First-principles data

antiperovskite Ba3SnO [Pm-3m] | r²SCAN+rVV10 | volume: 32.1 Å³/atom [experiment: volume = 32.34 Å³/atom (diffraction)]
Ti3SnO8 [Immm] | DFT (r2SCAN) | volume: 10.8 Å³/atom
Al1 Ga1 O2 [R-3m, no. 166] | DFT (r2SCAN) | volume: 10.3 Å³/atom
GaAl2(PO4)3 [C2] | DFT (r2SCAN) | volume: 12.9 Å³/atom
NdAlO3 [R-3c] | DFT (r2SCAN) | volume: 10.6 Å³/atom [experiment: volume = 10.69 Å³/atom (diffraction)]
Na1 O4 Ti1 Y1 [Pbcm, no. 57] | DFT (r2SCAN) | volume: 12.4 Å³/atom
brownmillerite (tetracalcium aluminoferrite) | r²SCAN+U | volume: 12.0 Å³/atom
Ag1 In1 P2 Se6 [P-31c, no. 163] | r²SCAN+rVV10 | volume: 24.5 Å³/atom [experiment: volume = 24.26 Å³/atom (diffraction)]
Cu1 Nd2 O14 S2 Te2 [P-1, no. 2] | DFT (r2SCAN) | volume: 14.1 Å³/atom [experiment: volume = 14.09 Å³/atom (298 K, diffraction)]
KSmTe2 [R-3m] | r²SCAN+rVV10 | volume: 36.0 Å³/atom
Ca1 O12 Pd3 Ti4 [Im-3, no. 204] | DFT (r2SCAN) | volume: 10.5 Å³/atom [experiment: volume = 10.54 Å³/atom (300 K, diffraction)]
CsSmO2 [P63/mmc] | DFT (r2SCAN) | volume: 19.5 Å³/atom [experiment: volume = 19.49 Å³/atom (diffraction)]
Ca1 O8 P2 V1 [C2/m, no. 12] | r²SCAN+U | volume: 11.9 Å³/atom
CuNiF6 [R-3] | r²SCAN+U | volume: 11.2 Å³/atom
Ba1 Ge1 Hg1 Se4 [Ama2, no. 40] | r²SCAN+rVV10 | volume: 29.9 Å³/atom [experiment: volume = 29.65 Å³/atom (153 K, diffraction)]
Cl9 Cs3 Sc2 [R-3c, no. 167] | r²SCAN+rVV10 | volume: 29.2 Å³/atom [experiment: volume = 30.13 Å³/atom (diffraction)]
Ca1 O6 Ru1 Sr1 Y1 [Pc, no. 7] | DFT (r2SCAN) | volume: 13.2 Å³/atom
Al1 O6 Te1 Y1 [P-31c, no. 163] | DFT (r2SCAN) | volume: 11.9 Å³/atom
CaRh2B2 [Fddd] | DFT (r2SCAN) | volume: 14.4 Å³/atom [experiment: volume = 14.29 Å³/atom (diffraction)]
Cs1 H1 O5 Si2 [Pnma, no. 62] | DFT (r2SCAN) | volume: 15.8 Å³/atom
As1 Hg1 P1 [R3m, no. 160] | r²SCAN+rVV10 | volume: 24.8 Å³/atom
F1 Ge1 O4 P1 [Pnma, no. 62] | DFT (r2SCAN) | volume: 10.9 Å³/atom
As4 Cd1 Mg1 Sn2 [I-4, no. 82] | r²SCAN+rVV10 | volume: 27.6 Å³/atom
CaCoN [P42/mmc] | DFT (r2SCAN) | volume: 14.9 Å³/atom
HgCdSe2 [Pmn21] | r²SCAN+rVV10 | volume: 28.7 Å³/atom
MgAl2Te4 [I-4] | r²SCAN+rVV10 | volume: 32.2 Å³/atom
Ge1 Li8 O6 [P6_3cm, no. 185] | DFT (r2SCAN) | volume: 9.2 Å³/atom [experiment: volume = 9.37 Å³/atom (diffraction)]
Au1 I3 Rb1 [C2/m, no. 12] | r²SCAN+rVV10 | volume: 39.7 Å³/atom [experiment: volume = 40.85 Å³/atom (295 K, diffraction)]
talc-1A (Mg3Si4O10(OH)2) | r²SCAN+rVV10 | volume: 10.6 Å³/atom [experiment: volume = 10.80 Å³/atom (diffraction)]
kermesite (Sb2OS2) [P-1] | r²SCAN+rVV10 | volume: 22.3 Å³/atom [experiment: volume = 21.36 Å³/atom (diffraction)]
B1 Br2 O3 Rb1 Zn2 [R32, no. 155] | DFT (r2SCAN) | volume: 23.5 Å³/atom
B6 Mg4 O12 S1 [I-43m, no. 217] | DFT (r2SCAN) | volume: 9.8 Å³/atom